Computed values

Formula & Symmetry & Method & Result & measured \\
\hline
NiGaSn & F-43m & PBEsol & bulk modulus B0 105 GPa & - \\
rock-salt ZrN & Fm-3m & r2SCAN, for the best-conducting or the mean polarisation & lowest plasmon energy for the most conductive or the average polarisation 3.24 eV & - \\
CdIn2S4 & Fd-3m & r2SCAN+rVV10 & V/N 22.9 Å^3/atom & volume 22.48 Å³/atom (diffraction) \\
SrPd2P2 & I4/mmm & r2SCAN & total magnetic moment per atom 0.00 μB/atom & - \\